Calculated properties

ordered Sn0.25Ge0.75O2 (space group Cmmm, orthorhombic), -1.2% [010] uniaxial strain
functional: GGA-PBEsol
lattice constant a: 6.336 Å
lattice constant b: 6.352 Å
lattice constant c: 5.978 Å
density: 6.414 g/cm³
mean distance to the nearest neighbour: 1.912 Å
shortest distance from Ge to its first shell of neighbours: 1.892 Å

WSnO4 (space group Pnna, orthorhombic), (010) biaxial strain, ε = -2.4%
functional: r²SCAN
lattice constant a: 5.481 Å
lattice constant b: 11.92 Å
lattice constant c: 4.892 Å
density: 7.619 g/cm³
mean distance to the nearest neighbour: 1.911 Å
shortest distance from Sn to its first shell of neighbours: 2.177 Å
observed: WSnO4 (Pnna): a = 5.627, b = 11.649, c = 4.997 Å (diffraction, on the paper's own axes)

BiSbS3 (space group C2), +3% biaxial strain in the (001) plane
functional: GGA-PBEsol
lattice constant a: 10.20 Å
lattice constant b: 7.668 Å
lattice constant c: 6.853 Å
density: 5.524 g/cm³
mean distance to the nearest neighbour: 2.554 Å
shortest distance from Bi to its first shell of neighbours: 2.625 Å

W3MoSSe7 (space group P3m1, trigonal), (0001) biaxial strain, ε = -1%
functional: rev-vdW-DF2
lattice constant a: 3.252 Å
lattice constant c: 26.11 Å
density: 8.558 g/cm³
mean distance to the nearest neighbour: 2.517 Å
shortest distance from S to its first shell of neighbours: 2.427 Å
longest distance from S to its first shell of neighbours: 2.427 Å

hexagonal MnNiGe (space group P63/mmc)
functional: GGA-PBE
lattice constant a: 4.085 Å
lattice constant c: 5.260 Å
density: 8.139 g/cm³
mean distance to the nearest neighbour: 2.449 Å
shortest distance from Ge to its first shell of neighbours: 2.358 Å
longest distance from Ge to its first shell of neighbours: 2.700 Å
observed: a = 4.06 Å (NiAs type)

PbSi6C7 (space group R3m, rhombohedral)
functional: GGA-PBEsol
lattice constant a: 3.163 Å
lattice constant c: 54.86 Å
density: 4.819 g/cm³
mean distance to the nearest neighbour: 1.899 Å

FeCoB (space group Cm, monoclinic), +1.6% [010] uniaxial strain
functional: GGA-PBEsol
lattice constant a: 7.028 Å
lattice constant b: 4.211 Å
lattice constant c: 6.964 Å
density: 8.096 g/cm³
mean distance to the nearest neighbour: 2.099 Å
shortest distance from B to its first shell of neighbours: 2.049 Å

BiVC2 (space group P63mc, hexagonal), (0001) biaxial strain, ε = -1.2%
functional: PBE+D3(BJ)
lattice constant a: 3.308 Å
lattice constant c: 13.76 Å
density: 7.229 g/cm³
mean distance to the nearest neighbour: 2.010 Å
shortest distance from C to its first shell of neighbours: 1.910 Å
longest distance from C to its first shell of neighbours: 1.948 Å

FeTaSe4, sheet
functional: GGA-PBE
lattice constant a: 3.423 Å
lattice constant b: 5.661 Å
mean distance to the nearest neighbour: 2.456 Å
height between the outermost atoms: 3.357 Å
shortest distance from Fe to its first shell of neighbours: 2.434 Å
longest distance from Fe to its first shell of neighbours: 2.440 Å

Ba3ZrTi2O9 (space group Cmmm), -1.5% uniaxial strain along [100]
functional: GGA-PBE
lattice constant a: 5.687 Å
lattice constant b: 17.37 Å
lattice constant c: 4.129 Å
density: 6.047 g/cm³
mean distance to the nearest neighbour: 2.166 Å
shortest distance from O to its first shell of neighbours: 1.965 Å

Gd2O3 (space group P-4m2, tetragonal)
functional: GGA-PBEsol
lattice constant a: 3.787 Å
lattice constant c: 5.550 Å
density: 7.561 g/cm³
mean distance to the nearest neighbour: 2.286 Å
observed: Gd2O3 (phase not stated): density = 7.41 g/cm³ (theoretical density)

trigonal Te (space group P3221), +0.8% uniaxial strain along [11-20]
functional: PBE+D3(BJ)
lattice constant a: 4.312 Å
lattice constant c: 5.961 Å
density: 6.590 g/cm³
mean distance to the nearest neighbour: 2.915 Å
shortest distance from Te to its first shell of neighbours: 2.915 Å
longest distance from Te to its first shell of neighbours: 2.917 Å
observed: unstrained Te (A8, P3121): density = 6.23 g/cm³ (X-ray); unstrained Te (trigonal, P3121): a = 4.457, c = 5.929 Å (300 K)

fcc Pd, 20 GPa
functional: GGA-PBE
lattice constant a: 3.822 Å
density: 12.66 g/cm³
mean distance to the nearest neighbour: 2.703 Å
shortest distance from Pd to its first shell of neighbours: 2.703 Å
longest distance from Pd to its first shell of neighbours: 2.703 Å
change in volume: -8.757 %
observed: Pd (Fm-3m) at ambient pressure: density = 12.02 g/cm³ (wrought metal); Pd (cubic, Fm-3m) at ambient pressure: a = 3.89 Å

Sn2Cd2SeTe3 (space group Pmm2, orthorhombic), -1.2% [001] uniaxial strain
functional: rev-vdW-DF2
lattice constant a: 4.344 Å
lattice constant b: 12.35 Å
lattice constant c: 4.287 Å
density: 6.670 g/cm³
mean distance to the nearest neighbour: 2.997 Å
shortest distance from Sn to its first shell of neighbours: 2.932 Å

Rb2CoP2O7 (space group Cc, monoclinic)
functional: PBE+U
lattice constant a: 7.426 Å
lattice constant b: 12.87 Å
lattice constant c: 9.909 Å
β of the conventional cell: 110.4 °

HfMo2N3 (space group P-6m2), -2.4% biaxial strain in the (0001) plane
functional: r²SCAN
lattice constant a: 2.863 Å
lattice constant c: 17.32 Å
density: 11.14 g/cm³
mean distance to the nearest neighbour: 2.186 Å
shortest distance from N to its first shell of neighbours: 2.170 Å
longest distance from N to its first shell of neighbours: 2.235 Å